{"formula": "In2AlP2As", "sg": "I-4m2, #119", "xc": "SG4", "second-order elastic constant C13 [GPa]": 55.79, "second-order elastic constant C33 [GPa]": 94.51, "second-order elastic constant C44 [GPa]": 41.86, "Voigt-Reuss-Hill Poisson ratio ν_VRH": 0.301, "theoretical Vickers hardness (Hv, empirical model) [GPa]": 4.864, "polycrystalline P-wave velocity [km s⁻¹]": 5.022}
{"formula": "Mg8Cu2AlZn", "sg": "P422, #89", "case": "[001] axis strained uniaxially by +1%", "xc": "SevenNet-l3i5 (machine-learned potential)", "remark": "without LO-TO splitting", "highest-frequency Γ mode without LO–TO splitting [1/cm]": 276}
{"formula": "Ta2CrFe", "sg": "Fm-3m, #225", "case": "+3% equibiaxial strain in (001), other strain components zero", "xc": "HSE06 hybrid DFT", "frequency of the lowest Γ-point optical mode (negative values denote imaginary frequencies) [1/cm]": 147.7}
{"formula": "Cd3ZnSe4", "sg": "Amm2, #38", "case": "applied [010]–[100] shear of +3.6%", "xc": "r²SCANh", "calculated band gap Eg [eV]": 1.62}
{"formula": "Ru3RhSn8", "sg": "P422, #89", "xc": "r2SCAN meta-GGA", "V/N [Å³/atom]": 19.6}
{"formula": "SrMoIr", "sg": "P4/nmm, #129", "xc": "r2SCAN meta-GGA", "density of states within about 0.2 eV of the Fermi energy [states/eV per atom]": 0.813, "ħω_p (directional average) [eV]": 3.593, "basal-plane Drude plasma energy ħω_p [eV]": 4.257, "c-axis unscreened plasma energy [eV]": 1.579, "directionally averaged resistivity–mean free path product [10⁻¹⁶ Ω m²]": 14.93, "basal-plane ρλ [10⁻¹⁶ Ω m²]": 10.55}
{"formula": "InAl3Se4", "sg": "P63mc, #186", "case": "pressure: 3 GPa", "xc": "DFT-LDA", "calculated band gap Eg [eV]": 0.62}
{"formula": "Cs3RbAg2Bi2", "sg": "Pm", "xc": "DFT (PBEsol)", "frequency of the lowest Γ-point optical mode (negative values denote imaginary frequencies) [1/cm]": 22.20}
{"formula": "Ti2C", "sg": "P-3m1, #164", "xc": "HISS", "V/N [Å³/atom]": 13.0}
{"formula": "Ga3AlSbAs3", "sg": "Amm2, #38", "xc": "PET-MAD-S 1.6 (machine-learned potential)", "isotropic shear modulus μ (Hill approximation) [GPa]": 37.64, "modulus of elasticity (Hill average) [GPa]": 93.90, "Voigt-Reuss-Hill Poisson ratio ν_VRH": 0.247, "theoretical Vickers hardness (Hv, empirical model) [GPa]": 5.683, "polycrystalline P-wave velocity [km s⁻¹]": 4.745, "transverse wave speed cT in a polycrystalline solid [km s⁻¹]": 2.749}
{"formula": "Be2SSe", "sg": "P-4m2, #115", "case": "(100) in-plane biaxial strain of +2%", "xc": "DFT (PBEsol)", "frequency of the lowest Γ-point optical mode (negative values denote imaginary frequencies) [1/cm]": 180.1, "directionally averaged lattice thermal conductivity κL at room temperature [W/mK]": 66.94, "κ_lat ⊥ c at room temperature [W/mK]": 72.84, "lattice thermal conductivity parallel to c (300 K) [W/mK]": 55.15, "mean κ_lat of the monoisotopic crystal at room temperature [W/mK]": 86.78}
{"formula": "Cu3Si", "sg": "Pm-3m", "xc": "DFT (PBEsol)", "density of states within about 0.2 eV of the Fermi energy [states/eV per atom]": 0.288, "average Fermi velocity [10⁵ m/s]": 9.669, "ħω_p (directional average) [eV]": 8.104, "directionally averaged resistivity–mean free path product [10⁻¹⁶ Ω m²]": 7.728, "energy per atom referenced to the I4/mmm structure [meV/atom]": 3.74}
{"formula": "GaAl2SbAs2", "sg": "Imm2, #44", "xc": "r2SCAN meta-GGA", "formation energy [eV per atom]": -0.45}
{"formula": "In5As4Sb", "sg": "I-4m2", "xc": "SCAN", "remark": "doubtful: it includes the strain energy of another functional's geometry", "formation energy [eV per atom]": -0.28}
{"formula": "Pt2Mo-type VNi2", "case": "[001] axis strained uniaxially by +3%", "xc": "r²SCAN+rVV10", "V/N [Å³/atom]": 11.1, "measured": "unstrained VNi2 (Immm): volume = 11.57 Å³/atom (diffraction)"}
{"formula": "Sn3Ge2S10", "sg": "P-3m1", "case": "-2.4% biaxial strain in the (0001) plane, other dimensions held", "xc": "r²SCAN+rVV10", "strain-induced change in total energy [meV/atom]": 15.22, "mean biaxial stress (tension positive) [GPa]": -4.944}